Calculated properties

PBEsol run on Hg2SnGeAs2P2 (space group C2, No. 5) finished: volume = 25.0 Å3/atom
r²SCAN run on MoSi2-type Ti2Pd (space group I4/mmm) finished: volume = 15.9 Å3/atom; vs experiment: volume = 16.00 Å³/atom (diffraction)
HSE06 run on MgAl8 (space group I4/mmm, No. 139) finished: volume = 16.9 Å3/atom
PET-OMAD-S (machine-learned potential) run on InGaN2 (space group P3m1), at 1.5 GPa finished: volume = 13.3 Å3/atom